DFT results

| compound | space group | system | theory | remark | magnetic moment per atom [μB/atom] | measured |
|---|---|---|---|---|---|---|
| FeB | Cmcm | - | DFT (LDA) | - | 0.53 | FeB (Pnma): saturation moment per atom = 0.56 μB (extrapolated to 0 K) |
| Co5Ni intermetallic | #65 | - | r²SCAN+rVV10 | - | 1.66 | - |
| L12 VPd3 | - | +3% uniaxial strain along [001] | WC | - | 0.32 | - |
| Np1 Sb1 Te1 | #129 | - | PBEsol+SOC | - | 1.11 | - |
| NiGa2S4 | C2/m | - | DFT (LDA) | - | 0.00 | - |
| FeMnCo2Pt8 intermetallic | #162 | - | DFT-PBEsol | - | 1.05 | - |
| Au3 C6 Fe1 N6 | #162 | - | DFT-PBEsol | - | 0.02 | - |
| Al2 Cr1 Ge1 | #139 | - | DFT (LDA) | - | 0.00 | - |
| Fe3N | P-6m2 | - | HLE17 | - | 1.65 | Fe3N (P6322): net moment = 1.5 μB/atom |
| NdY2O4Cl | P4/mmm | - | BEEF-vdW | - | 0.38 | - |
| Co3Pd2Ge3 (cobalt palladium germanide) | #156 | on the lattice of Co3Pd2Ni3 | DFT-PBEsol | - | 0.25 | - |
| CrC2 (chromium carbide) | #191 | - | DFT-r2SCAN | not the ground state | 0.80 | - |